Computed values

| Crystal | Symmetry | Case | Theory | Remark | Volume [Å³/atom] | measured |
|---|---|---|---|---|---|---|
| platinum cobalt tin sulfide PtCo3SnS2 | R-3m, no. 166 | - | PET-OMat-S (machine-learned potential) | - | 15.0 | - |
| BaMnPAs | I4/mmm, no. 139 | at p = 0.5 GPa | DFT (PBEsol) | - | 22.0 | - |
| Mg2PI | R3m, no. 160 | - | vdW-DF2 | - | 32.6 | - |
| iridium boride Ir2B3 | C2/m, no. 12 | under uniaxial strain of -0.75% in the [001] direction | DFT (r2SCAN) | - | 10.1 | - |
| Mg3Zn3S5Se | P3m1, no. 156 | under uniaxial strain of -2.25% in the [11-20] direction | PET-MAD-S 1.6 (machine-learned potential) | - | 21.4 | - |
| lithium manganese nickel oxide Li4Mn3NiO8 | R-3m, no. 166 | - | DFT (PBEsol) | not the ground state | 8.2 | - |
| antifluorite Mg2Sn | Fm-3m, no. 225 | at p = 6 GPa | revTPSS | - | 23.2 | Mg2Sn (Fm-3m) at ambient pressure: volume = 25.80 Å³/atom (diffraction) |
| trigonal Te | - | under biaxial strain of +1.5% in the (0001) plane | PBEsol+D3 | - | 32.0 | unstrained Te (P3121): volume = 34.00 Å³/atom (diffraction) |
| beta-tridymite SiO2 | P63/mmc | -1.2% biaxial strain in the (0001) plane | Vashishta (force field) | - | 16.8 | unstrained SiO2 (P63/mmc): volume = 15.23 Å³/atom (diffraction) |
| 8H-ZnS | - | - | Stillinger-Weber (force field) | - | 19.7 | volume = 19.71 Å³/atom (8-layer polytype, diffraction) |
| lanthanum oxide La2O3 | R-3c, no. 167 | - | DFT (PBE) | - | 17.9 | La2O3 (Ia-3): volume = 18.62 Å³/atom (diffraction) |
| hexagonal LaCl3 | - | at p = 4 GPa | DFT (PBEsol) | - | 23.5 | - |
| bismuth antimonide Bi7Sb | R3m, no. 160 | under uniaxial strain of +2% in the [0001] direction | BLYP | doubtful: it relaxed to a cell whose proportions differ from the given one's by over 8% | 42.8 | - |
| NaSH | Pbcm, no. 57 | - | DFT (LDA) | - | 15.3 | - |
| Al3GaO6 | R3 | - | PET-OMat-S (machine-learned potential) | - | 9.1 | - |
| ruthenium cobalt silicide RuCoSi4 | P4/mmm, no. 123 | - | PET-OMat-S (machine-learned potential) | - | 14.1 | - |
| lanthanum cobalt arsenide La2Co12As7 | P-6, no. 174 | - | DFT (PBE) | - | 14.0 | - |
| Sr2Cu2SiGe | Pmm2, no. 25 | - | PET-MAD-S 1.6 (machine-learned potential) | - | 23.0 | - |
| Ge3C | P-4m2, no. 115 | under biaxial strain of +2.4% in the (110) plane | DFT (PBEsol) | - | 17.3 | - |
| La2GeI2 | R-3m | - | DFT (LDA) | - | 35.5 | volume = 37.51 Å³/atom (diffraction) |
| ruthenium titanium sulfide RuTiS4 | Cmmm, no. 65 | - | DFT (PBEsol) | - | 18.0 | - |
| titanium silicide TiSi | Cmmm, no. 65 | under biaxial strain of +3% in the (001) plane | DFT (PBE) | - | 15.1 | - |
| zirconium titanium nitride Zr5TiN6 | Pmmm, no. 47 | - | PET-OMat-S (machine-learned potential) | - | 11.8 | - |
| cadmium niobium oxide Cd2Nb2O7 | Fd-3m, no. 227 | - | MACE-MPA-0 (machine-learned potential) | - | 13.4 | volume = 12.67 Å³/atom (diffraction) |
| BeO | P42/mnm | - | Tersoff (force field) | - | 7.9 | volume = 6.97 Å³/atom (diffraction) |
| nickel gallium germanide Ni4GaGe3 | Pmc2_1, no. 26 | - | DFT (PBE) | - | 13.7 | - |
| Tl2SbBi | P4/mmm, no. 123 | - | PBE+D3(BJ) | - | 29.7 | - |
| GaAl3Sb2As2 | Pm | +2% uniaxial strain along [010] | PET-OMat-S (machine-learned potential) | - | 27.0 | - |
| rubidium magnesium cobalt fluoride Rb4MgCo3F12 | Im-3m, no. 229 | - | PBE+U | - | 14.4 | - |
| Ta2NbWO8 | C2/m | -2.4% biaxial strain in the (001) plane | PET-OMat-S (machine-learned potential) | - | 12.1 | - |
| intermetallic CoPt2Ni | Pmmm, no. 47 | under biaxial strain of +1.5% in the (100) plane | PET-OMat-S (machine-learned potential) | - | 13.7 | - |
| Pb2HfTiO6 | P4/mmm | - | MACE-MPA-0 (machine-learned potential) | - | 13.5 | - |